First-principles data

Compound, Symmetry, System, experiment, Functional, Remark, Theoretical energy band gap [eV]
Cu2O6PbSr3, #1, Cm ordering, -, HSE06, doubtful: this method may have relaxed the cell to another structure than the given one, 0.75
CuPd, #166, pressure: 6 GPa, "CuPd (Pm-3m) at ambient pressure: band gap = 0 eV (metallic, no gap)", rSCAN, -, 0.00